| crystal | space group | case | method | calculated bandgap [eV] | lab value |
|---|---|---|---|---|---|
| KLaS2 | R-3m | - | rSCAN | 3.0 | KLaS2 (R-3m): band gap 3.82 eV (doped, band edge in photoluminescence excitation) |
| sinoite (Si2N2O) | - | - | WC | 5.0 | - |
| rock-salt RbI | Fm-3m | - | HSE06 | 5.0 | band gap 6.1 eV (rocksalt) |
| Ti2GaC MAX phase | P63/mmc | - | r²SCAN | 0.0 | - |
| TiVRu2 | Fm-3m | - | PBE | 0.0 | - |
| HfSiC2 | P3m1 | - | TASK | 1.8 | - |
| TiTaNb2N4 | P4mm | - | PBEsol | 0.0 | - |
| wurtzite ZnO | P63mc | - | HSE06@PBE | 2.6 | band gap 3.2 eV (bulk) |
| AlB3N4 | P-43m | +1.12% [110]/[001] shear strain | HSE06 | 4.9 | - |
| ordered InP0.5As0.5 | I-42d | - | r²SCAN | 0.6 | - |
| c-BAs | - | ε_biax = +1.2% in the (001) plane | GW (G0W0 from PBE) | 1.5 | unstrained BAs (cubic, F-43m): band gap 1.81 eV |
| ordered YAs0.5P0.5 | P4/mmm | - | SCAN | 0.0 | - |